DFT results

With r²SCAN, we obtain for HgMg5S3Se3 in P3m1 (remark: without LO-TO splitting) a highest phonon wavenumber at q = 0 (without LO–TO splitting) of 387 cm⁻¹. With r²SCAN, we obtain for Sr2ThCu2S5 in C2/m (remark: without LO-TO splitting) a highest phonon wavenumber at q = 0 (without LO–TO splitting) of 341 cm⁻¹. In the lab, CuSrO2 (Cmcm) at ambient pressure shows a highest zone-centre phonon of 580 cm⁻¹ (single crystal, polarized far-infrared reflectivity fit). With HSE06, we obtain for orthorhombic CuSrO2 (at 7.5 GPa) (remark: without LO-TO splitting) a highest phonon wavenumber at q = 0 (without LO–TO splitting) of 608 cm⁻¹. With r²SCAN, we obtain for Mg2BaP2 in Fddd, no. 70 (remark: without LO-TO splitting) a highest phonon wavenumber at q = 0 (without LO–TO splitting) of 378 cm⁻¹. Calculations on Zr3Y in Pmm2, no. 25 with PBEsol (remark: without LO-TO splitting) yield a highest phonon wavenumber at q = 0 (without LO–TO splitting) of 174 cm⁻¹. Calculations on FeCo2PdN in P4/mmm with HSE06 (remark: doubtful: the differences between the cells may be largely numerical noise or rounding; without LO-TO splitting) yield a highest phonon wavenumber at q = 0 (without LO–TO splitting) of 687 cm⁻¹. Experiment gives SrS2 (C2/c) a highest zone-centre phonon of 474 cm⁻¹ (nanostructure, Raman). With HSE06, we obtain for SrS2 (strontium disulfide) in Immm, no. 71 (on the lattice of BaS2) (remark: without LO-TO splitting) a highest phonon wavenumber at q = 0 (without LO–TO splitting) of 485 cm⁻¹. With HSE06, we obtain for GaNiMg4 in I422, no. 97 (remark: without LO-TO splitting) a highest phonon wavenumber at q = 0 (without LO–TO splitting) of 291 cm⁻¹. With PET-MAD-S 1.6 (machine-learned potential), we obtain for Al8La3Ba in P3m1, no. 156 (remark: without LO-TO splitting) a highest phonon wavenumber at q = 0 (without LO–TO splitting) of 244 cm⁻¹. Calculations on InBiF6 in R-3, no. 148 with r²SCAN (remark: without LO-TO splitting) yield a highest phonon wavenumber at q = 0 (without LO–TO splitting) of 553 cm⁻¹. Calculations on MgMoSe4 in C2/c (+3% biaxial strain in the (010) plane) with r²SCAN+rVV10 (remark: without LO-TO splitting) yield a highest phonon wavenumber at q = 0 (without LO–TO splitting) of 336 cm⁻¹. With PET-OMat-S (machine-learned potential), we obtain for SnInNb4Hf4 in Cmmm, no. 65 (remark: without LO-TO splitting) a highest phonon wavenumber at q = 0 (without LO–TO splitting) of 218 cm⁻¹.